{"compound": "Fe2SeS2", "space_group": "P1", "method": "r²SCAN+rVV10", "theoretical Eg [eV]": 0.1}
{"compound": "BiBr", "space_group": "P-3m1, no. 164", "observed": "BiBr (C2/m): band gap 0.26 eV (4.2 K, scanning tunnelling spectroscopy away from step edges)", "method": "optB86b-vdW", "theoretical Eg [eV]": 0.0}